First-principles data

crystal; space group; system; measured; theory; remark; result
Fe3Si; Fm-3m; -; ordered moment 1.35 μB (DO3 ordered, for Fe, polarized neutron diffraction); r²SCAN+rVV10; -; "electronic density of states near the Fermi level (within about 0.2 eV) 0.701 states/eV per atom; mean Fermi velocity ⟨vF⟩ 4.162 10⁵ m/s; DOS spin polarization near EF -39.06 %; maximum local spin moment 2.645 μ_B"
Ru5RhPt2; P3m1; +2.25% uniaxial strain along [11-20], other dimensions held; -; mBEEF; -; electronic density of states near the Fermi level (within about 0.2 eV) 1.024 states/eV per atom
trigonal VTaCSe2; No. 156; -; -; LDA; -; electronic density of states near the Fermi level (within about 0.2 eV) 0.234 states/eV per atom
hexagonal NiAuPd3Al; No. 187; in the NiAuPd3In lattice; -; optPBE-vdW; -; electronic density of states near the Fermi level (within about 0.2 eV) 0.544 states/eV per atom
HfZr3Mo2Si4; Amm2; -1% biaxial strain in the (001) plane; -; r2SCAN; -; "electronic density of states near the Fermi level (within about 0.2 eV) 0.320 states/eV per atom; strain energy Es 3.695 meV/atom; average in-plane normal stress (+ tensile, − compressive) -3.537 GPa"
trigonal In2Ga2NAs3; No. 156; -; -; LDA; -; electronic density of states near the Fermi level (within about 0.2 eV) 0.147 states/eV per atom
W2MoSi2; P4/mbm; -; -; LDA; doubtful; electronic density of states near the Fermi level (within about 0.2 eV) 0.502 states/eV per atom
tetragonal LaZrPd6; No. 123; uniaxial strain ∥ [100]: +0.75%; -; r²SCAN-L; -; "electronic density of states near the Fermi level (within about 0.2 eV) 0.193 states/eV per atom; strain energy Es 0.423 meV/atom; σ (uniaxial, tension positive) 1.103 GPa"
monoclinic IrRhSi2; No. 11; under biaxial strain of +1% in the (010) plane; -; SCAN; doubtful: the average over energy may be far from the value at the Fermi level itself, and can even change the other way; electronic density of states near the Fermi level (within about 0.2 eV) 0.299 states/eV per atom
V4ZnC2As; P-6m2; +1.5% uniaxial strain along [11-20], other dimensions held; -; HSE06; -; "electronic density of states near the Fermi level (within about 0.2 eV) 0.371 states/eV per atom; strain energy Es 3.090 meV/atom; σ (uniaxial, tension positive) 5.348 GPa"
cubic Ag; No. 229; under an applied pressure of 7.5 GPa; -; PBEsol; -; "electronic density of states near the Fermi level (within about 0.2 eV) 0.268 states/eV per atom; mean Fermi velocity ⟨vF⟩ 14.04 10⁵ m/s"
cubic TiFe4Ir; No. 216; tetrahedral spin order; -; r2SCAN; -; "electronic density of states near the Fermi level (within about 0.2 eV) 1.135 states/eV per atom; maximum local spin moment 2.381 μ_B"
SnGe5Pb2; Pmm2; -1.5% uniaxial strain along [001]; -; r2SCAN; -; "electronic density of states near the Fermi level (within about 0.2 eV) 0.113 states/eV per atom; strain energy Es 1.120 meV/atom; σ (uniaxial, tension positive) -0.809 GPa"
rhombohedral TiS2; No. 166; -; -; rev-vdW-DF2; -; "electronic density of states near the Fermi level (within about 0.2 eV) 0.162 states/eV per atom; mean Fermi velocity ⟨vF⟩ 2.961 10⁵ m/s"
purple plague (AuAl2); No. 225; +3% shear deformation between [001] and [110]; -; SCAN; -; "electronic density of states near the Fermi level (within about 0.2 eV) 0.292 states/eV per atom; mean Fermi velocity ⟨vF⟩ 11.07 10⁵ m/s; strain energy Es 2.793 meV/atom; shear stress τ 1.747 GPa"
orthorhombic ordered Hf0.5Ti0.5NiSi; No. 38; under biaxial strain of +3% in the (001) plane; -; MGGAC; doubtful: the average over energy may be far from the value at the Fermi level itself, and can even change the other way; electronic density of states near the Fermi level (within about 0.2 eV) 0.559 states/eV per atom
Pd5Ag; C2/m; -; -; HISS; -; electronic density of states near the Fermi level (within about 0.2 eV) 0.944 states/eV per atom
cubic YNi4Cd; No. 216; +1% biaxial strain parallel to (001), zero out-of-plane strain; -; PBEsol; -; "electronic density of states near the Fermi level (within about 0.2 eV) 0.770 states/eV per atom; strain energy Es 2.553 meV/atom; average in-plane normal stress (+ tensile, − compressive) 3.206 GPa"
tetragonal GePbC; No. 119; -; -; PBEsol; -; electronic density of states near the Fermi level (within about 0.2 eV) 0.536 states/eV per atom
cubic Sc3AlO; No. 221; under biaxial strain of +3% in the (111) plane; -; r²SCAN+rVV10; -; electronic density of states near the Fermi level (within about 0.2 eV) 0.722 states/eV per atom
C15 ZrCo2; Fd-3m; +1.5% biaxial strain in the (001) plane, other dimensions held; -; PBEsol; -; "electronic density of states near the Fermi level (within about 0.2 eV) 1.294 states/eV per atom; strain energy Es 8.481 meV/atom; average in-plane normal stress (+ tensile, − compressive) 6.526 GPa"
tetragonal MoRh3Al2; No. 123; uniaxial strain ∥ [001]: +0.75%; -; r2SCAN; doubtful: the average over energy may be far from the value at the Fermi level itself, and can even change the other way; electronic density of states near the Fermi level (within about 0.2 eV) 0.371 states/eV per atom
tetragonal Ti3Ru2Fe; No. 123; under an applied pressure of 3 GPa; -; MS2; -; electronic density of states near the Fermi level (within about 0.2 eV) 0.229 states/eV per atom
GeGa2Se4; -; two-dimensional (2D) nanosheet; -; rev-vdW-DF2; -; electronic density of states near the Fermi level (within about 0.2 eV) 0.213 states/eV per atom
rhombohedral HfCoNiSi3; No. 160; -; -; vdW-DF; -; electronic density of states near the Fermi level (within about 0.2 eV) 0.346 states/eV per atom
orthorhombic Ti5Pt; No. 65; uniaxial [010] strain of +3%, laterally clamped; -; r2SCAN; -; "electronic density of states near the Fermi level (within about 0.2 eV) 1.115 states/eV per atom; strain energy Es 8.126 meV/atom; σ (uniaxial, tension positive) 6.232 GPa"
trigonal W2Si; No. 162; under biaxial strain of -1% in the (0001) plane; -; PBEsol; -; "electronic density of states near the Fermi level (within about 0.2 eV) 0.425 states/eV per atom; strain energy Es 1.195 meV/atom; average in-plane normal stress (+ tensile, − compressive) -0.973 GPa"
orthorhombic Ag3In5; No. 47; -; -; vdW-DF3-opt2; -; electronic density of states near the Fermi level (within about 0.2 eV) 0.357 states/eV per atom
tetragonal Fe3Rh2; No. 123; -; -; HSE06; -; "electronic density of states near the Fermi level (within about 0.2 eV) 0.282 states/eV per atom; DOS spin polarization near EF -31.37 %; maximum local spin moment 3.725 μ_B"
rhombohedral Ti2GeN; No. 166; -; -; HSE06; -; "electronic density of states near the Fermi level (within about 0.2 eV) 0.455 states/eV per atom; mean Fermi velocity ⟨vF⟩ 5.400 10⁵ m/s"
WPd2NiGe2; P-4m2; at 6 GPa; -; r2SCAN; -; electronic density of states near the Fermi level (within about 0.2 eV) 0.952 states/eV per atom
hexagonal YAuSi; No. 194; -; -; r2SCAN; -; "electronic density of states near the Fermi level (within about 0.2 eV) 0.386 states/eV per atom; polycrystalline shear modulus in the Voigt-Reuss-Hill approximation 53.52 GPa; VRH-averaged elastic modulus E 137.7 GPa; elastic stiffness c11 221.9 GPa; elastic stiffness c12 88.99 GPa; elastic stiffness c13 71.36 GPa"